* Zr-Cu-Al compound Zr$_2$Cu$_3$Al (P6$_3$/mmc): DFT (r2SCAN) (remark: metallic, and in good metals electrons carry most of the heat) B/G 1.91, longitudinal speed of sound 5.55 km/s, shear wave velocity 3.08 km/s, v$_m$ 3.43 km/s, Debye temperature T$_D$ 408 K, amorphous limit of the lattice thermal conductivity 1.0 W m⁻¹ K⁻¹
* thallium samarium dysprosium sulfide Tl$_2$SmDyS$_4$ (P2/m): r2SCAN+rVV10 normalized first moment of the occupied S 3p projected density of states about the VBM -2.56 eV
* C$_{15}$H$_{19}$NO$_4$S (P2$_1$): r2SCAN+rVV10 EFG tensor eigenvalue V$_{zz}$ for N -10.7 ×10²¹ V/m², N-site field-gradient asymmetry parameter 0.08, magnitude of the N quadrupole coupling constant 5.31 MHz, maximum nitrogen nuclear quadrupole resonance (NQR) frequency 4.08 MHz, EFG tensor eigenvalue V$_{zz}$ for S -27.5 ×10²¹ V/m², S-site field-gradient asymmetry parameter 0.56
* CrCm$_2$O$_6$ (C2/c): hybrid DFT (HSE06) theoretical E$_{gap}$ 2.57 eV
* magnesium nickel tin oxide MgNiSnO$_4$ (Imma): r2SCAN+U shifted to the HSE06 gap zero-frequency electronic refractive index 1.87, ε$_{inf}$ 3.49, real refractive index (589 nm) 1.90, optical anisotropy Δn in the long-wavelength limit 0.029, birefringence at 589 nm 0.030, Abbe number 37
* Sr-Pd-Ga compound SrPd$_2$Ga$_2$ (I4/mmm): DFT (r2SCAN) theoretical E$_{gap}$ 0.00 eV
* yttrium ruthenium aluminum boride YRu$_2$Al$_2$B (P4/mmm): DFT (r2SCAN) mean atomic volume 15.8 Å³ per atom
* scandium cobalt nickel carbide Sc₂CoNiC (P4/mmm, no. 123): DFT (r2SCAN) E$_f$ -0.35 eV per atom
* magnesium chromium tantalum oxide Mg$_2$CrTaO$_6$ (P2$_1$/m): r2SCAN+U stiffness matrix element C$_{11}$ 312 GPa, stiffness matrix element C$_{12}$ 93.3 GPa, stiffness matrix element C$_{13}$ 135 GPa, stiffness matrix element C$_{22}$ 371 GPa, stiffness matrix element C$_{23}$ 104 GPa, stiffness matrix element C$_{33}$ 381 GPa
* Tm-Ir-Sn compound TmIrSn (P-62m): DFT (r2SCAN) average Bader charge of Tm 1.64 e, average Bader charge of Ir -1.78 e, average Bader charge of Sn 0.13 e
* La-Cu-Sn compound LaCu$_2$Sn (Pmmn): DFT (r2SCAN) colour parameter L* 75, a* 2, CIE b* 9, metric chroma C*$_{ab}$ 9
* Hg$_2$PbS$_2$I$_2$ (P4/mbm): r2SCAN shifted to the HSE06 gap+SOC zero-frequency electronic refractive index 2.74, ε$_{inf}$ 7.53, real refractive index (589 nm) 3.15, optical anisotropy Δn in the long-wavelength limit 0.054, birefringence at 589 nm 0.048, photon energy hν at the 1 per micron onset of direct absorption 2.23 eV
* gadolinium gold oxide GdAu$_2$O$_4$ (C2/c): hybrid DFT (HSE06) theoretical E$_{gap}$ 1.88 eV
* double perovskite RhZnLa$_2$O$_6$: DFT (r2SCAN) site-projected magnetic moment of Rh 0.52 Bohr magnetons
* Y-Zn-In compound Y$_3$Zn$_9$In$_2$ (Immm): DFT (r2SCAN) stiffness matrix element C$_{44}$ 60.9 GPa, stiffness matrix element C$_{55}$ 46.5 GPa, stiffness matrix element C$_{66}$ 62.8 GPa
* Ca-Rh-Sn compound Ca$_3$Rh$_4$Sn$_4$ (I-43m), 119Sn Mössbauer spectrum: DFT (r2SCAN) Sn isomer shift δ (vs. CaSnO$_3$ or SnO$_2$) 1.78 mm/s, tin quadrupole splitting Δ 1.67 mm/s, EFG tensor eigenvalue V$_{zz}$ for Sn -20.2 ×10²¹ V/m², Sn-site field-gradient asymmetry parameter 0.00
* rubidium palladium scandium chloride RbPdScCl$_6$ (P312): r2SCAN+rVV10 average electron effective mass 11.00 m_0
* Zr7Bi2 (P-62m): DFT (r2SCAN) plasma frequency ω$_p$ 1.85 eV, √⟨v_F²⟩ 2.18 ×10⁵ m/s, ρ$_{0λ}$ product 34.9 ×10⁻¹⁶ Ω m², lowest Drude plasma frequency 1.71 eV, largest principal plasma frequency 2.09 eV, resistivity × MFP along the best axis 27.1 ×10⁻¹⁶ Ω m²
* ordered La$_3$PTe$_{1.5}$S$_{0.5}$ (C2/m): r2SCAN+rVV10 interband part of Im ε(ω) at a photon energy of 0.5 eV 41, interband part of Im ε(ω) at a photon energy of 0.75 eV 12, interband part of Im ε(ω) at a photon energy of 1 eV 17, interband part of Im ε(ω) at a photon energy of 1.25 eV 6.6, interband part of Im ε(ω) at a photon energy of 1.5 eV 3.1, interband part of Im ε(ω) at a photon energy of 2 eV 1.8
* La3Ga (Pm-3m): DFT (r2SCAN) real part of the dielectric constant at a wavelength of 633 nm -13, imaginary permittivity ε″ at 633 nm 32
* rubidium silver bromide RbAg$_2$Br$_6$ (C2/m): r2SCAN+rVV10 colour parameter L* 46, a* 1, CIE b* 12, metric chroma C*$_{ab}$ 12
* Sc$_4$SiTe$_3$ (I4/mmm): DFT (r2SCAN) bulk elastic modulus 68 GPa
* lithium thallium indium bromide Li$_2$Tl$_3$InBr$_6$ (C2/m): r2SCAN+rVV10 E$_f$ -1.12 eV per atom
* yttrium iron boride YFe$_2$B$_6$ (Immm): DFT (r2SCAN) bulk elastic modulus 213 GPa
* Sr2AgBiS4 (P2/m): r2SCAN shifted to the HSE06 gap+SOC index of refraction at 43° to the a-axis for a wavelength of 589 nm 2.85, index of refraction for b-polarized light (589 nm) 3.00, 589 nm refractive index for polarization 23° off the c-axis 3.17
* Rb4TlCu3F12 (Im-3m): r2SCAN+U fully spin-polarised energy range at the top of the valence band 0.57 eV, energy of the other spin channel's band edge above the conduction band minimum 1.22 eV
* C$_4$N$_5$S$_3$ (P-1): r2SCAN+rVV10 magnetization M 0.00 Bohr magnetons per atom
* BaPuO$_3$ (barium plutonate) (Pnma): r2SCAN+U E$_f$ -3.38 eV per atom [observed: formation enthalpy = -1661 kJ/mol (a second-law value, by Knudsen-cell mass spectrometry)]
* Mg-Ti-Pt-Ga compound MgTiPtGa (F-43m): DFT (r2SCAN) E$_f$ -0.65 eV per atom
* lanthanum nickel gallium nitride LaNiGaN (P4/nmm): DFT (r2SCAN) EFG tensor eigenvalue V$_{zz}$ for La 1.58 ×10²¹ V/m², La-site field-gradient asymmetry parameter 0.00, magnitude of the La quadrupole coupling constant 7.86 MHz, maximum lanthanum nuclear quadrupole resonance (NQR) frequency 1.69 MHz, EFG tensor eigenvalue V$_{zz}$ for Ni -0.35 ×10²¹ V/m², Ni-site field-gradient asymmetry parameter 0.00
* potassium palladium uranium selenide K₂Pd₂USe₄ (C2/m, no. 12): r2SCAN+rVV10 magnitude of the U spin magnetic moment with spin-orbit coupling 1.40 Bohr magnetons
* V3Mo8 (C2/m): DFT (r2SCAN) position of the reflectivity dip 400 nm, dip reflectivity R$_{dip}$ 54 %